Compound; Symmetry; Case; experiment; Theory; Remark; Result
NbTi3Si3Ge; #6; +2% uniaxial deformation along [100]; -; PBEsol; -; "lattice parameter a 4.495 Å; length of lattice vector b 3.569 Å; c-axis length 7.490 Å; calculated density 5.437 g/cm^3; average nearest-neighbor distance 2.566 Å; smallest first-neighbour distance of titanium 2.512 Å"
fluorite-type Al2Cu; Fm-3m; at 5 GPa; Al2Cu (I4/mcm) at ambient pressure: volume 14.96 Å³/atom (diffraction); PBE+D3; -; volume 14.9 A^3/atom
Ge4S2SeTe; Pm; +1% biaxial strain in the (001) plane; -; LDA; -; "directional harmonic mean hole mass ⟨1/m_h*⟩⁻¹ 0.451 m₀; E(ε) − E(0) 1.071 meV atom⁻¹; average in-plane normal stress (+ tensile, − compressive) 0.920 GPa"
NbMoSe4; -; two-dimensional crystal; -; PBE; -; D(E) averaged from about 0.2 eV below to about 0.2 eV above E_F 0.636 states/eV per atom
MgMn4S6; R-3; -; -; PBE; -; magnetization M 0.04 μB/atom
ordered GaTe0.5Se0.5; -; two-dimensional crystal, uniaxial strain of +1% parallel to the shortest primitive vector; -; r2SCAN; doubtful; conduction band minimum below the vacuum level 4.30 eV
CaZn3O4; Amm2; -; -; PBE; -; average electron effective mass 0.20 m₀
matlockite PbFCl; P4/nmm; -; -; revPBE+D3(BJ); -; bulk modulus 53 GPa
6H-ZnS; P63mc; -; band gap 3.84 eV (6H); HSE06@PBE; -; calculated energy band gap 3.17 eV
α-gallium(III) nitride; -; +3.6% (0001) biaxial strain; unstrained GaN (P63mc): volume 11.52 Å³/atom (diffraction); SevenNet-0 (machine-learned potential); -; volume 12.3 A^3/atom
FeS; -; sheet, -1.5% uniaxial strain in its plane, at right angles to a shortest lattice vector; -; LDA; -; electron work function 5.04 eV
HfSnS4; #156; +1.5% shear, axes [1-100] and [11-20]; -; PET-OMAD-S+D3(BJ) (machine-learned potential); -; "E(ε) − E(0) 0.768 meV atom⁻¹; shear component of the stress tensor 0.781 GPa"
Li2HCl; #127; -; -; PBEsol; doubtful: it includes the strain energy of another functional's geometry; heat of formation -0.91 eV per atom
antimony sulfide (Sb2S3); -; two-dimensional crystal, uniaxial strain of +2.4% parallel to the shortest primitive vector; -; PBEsol; -; "average nearest-neighbor distance 2.688 Å; thickness between the outermost atoms 6.412 Å; smallest first-neighbour distance of sulfur 2.641 Å; largest S–ligand distance in the first coordination shell 2.875 Å; in-plane lateral strain -0.707 %"
BaPbSn2O6; P4/nbm; -; -; PBE; -; "calculated density 7.830 g/cm^3; average nearest-neighbor distance 2.218 Å; lattice parameter a 5.852 Å; c-axis length 8.397 Å"
ordered Ta0.25Nb0.75P; #25; -; -; PBEsol; doubtful: it includes the strain energy of another functional's geometry; heat of formation -1.08 eV per atom
Ba3HfSn2O9; #123; external pressure of 3 GPa; -; PBEsol; -; directional harmonic mean hole mass ⟨1/m_h*⟩⁻¹ 1.504 m₀
cristobalite-like boron phosphate; -; -0.5% uniaxial deformation along [110]; "BPO4 (tetragonal, I-4): density 2.807 g/cm³ (X-ray density, hydrothermally grown); unstrained BPO4 (tetragonal, ordered low-cristobalite superstructure, I-4): a = 4.34, c = 6.65 Å (293 K, powder X-ray diffraction with LaB6 standard)"; PBE; -; "lattice parameter a 4.427 Å; c-axis length 6.721 Å; calculated density 2.667 g/cm^3; average nearest-neighbor distance 1.485 Å; smallest first-neighbour distance of oxygen 1.473 Å; largest O–ligand distance in the first coordination shell 1.543 Å"
TaNbCN; #6; +2% (001) biaxial strain; -; PW91; -; volume 11.6 A^3/atom
Mg4PbSiO8; #216; -; -; PBEsol+U; doubtful; directional harmonic mean hole mass ⟨1/m_h*⟩⁻¹ 3.438 m₀
alpha-aluminum; -; -2.4% (110) biaxial strain; -; PBEsol; -; "DOS at E_F 0.394 states/eV per atom; mean Fermi velocity ⟨v_F⟩ 14.65 10⁵ m/s; E(ε) − E(0) 6.080 meV atom⁻¹; average in-plane normal stress (+ tensile, − compressive) -2.961 GPa"
Ca2In2O5; #46; -; -; SevenNet-l3i5 (machine-learned potential); -; volume 14.7 A^3/atom
ordered Mo0.5W0.5S0.5Se1.5; #156; uniaxial strain ∥ [0001]: +3%, transverse dimensions constant; -; B3LYP; -; calculated energy band gap 1.77 eV
MoFeNi2; #47; +3% (001) biaxial strain; -; PBEsol; -; "largest Fe–ligand distance in the first coordination shell 2.619 Å; out-of-plane strain ε_⊥ for the (001) orientation -1.718 %"
TaWCo6; #123; -3.6% (001) biaxial strain, out-of-plane dimension fixed; -; EAM (force field); -; "E(ε) − E(0) 46.17 meV atom⁻¹; average in-plane normal stress (+ tensile, − compressive) -18.12 GPa"
cubic perovskite lanthanum scandate; #221; -; LaScO3 (perovskite, Pnma): density 5.786 g/cm³ (from unit-cell volume); PBE; -; "calculated density 5.685 g/cm^3; average nearest-neighbor distance 2.207 Å; lattice parameter a 4.076 Å; shortest distance between scandium and a neighbouring atom 2.038 Å"
half-Heusler TiNiSi; -; -; -; MACE-MPA-0+D3(BJ) (machine-learned potential); -; heat of formation -0.74 eV per atom
Pd3Al7; #229; -; -; LDA; -; "calculated density 5.213 g/cm^3; average nearest-neighbor distance 2.535 Å; lattice parameter a 8.651 Å; average Pd-site bond length (9 nearest neighbors) 2.558 Å"
CaMn2Sb2; #164; -; -; SevenNet-l3i5 (machine-learned potential); -; volume 26.1 A^3/atom
In2AlN3; #44; -; -; SevenNet-l3i5+D3(BJ) (machine-learned potential); without LO-TO splitting; highest phonon wavenumber at q = 0 (without LO–TO splitting) 678 cm⁻¹
Mg2Zn5O7; #160; -; -; vdW-DF-cx; -; heat of formation -2.02 eV per atom
La3Ti2AlO9; #164; -; -; AM05; -; calculated energy band gap 0.00 eV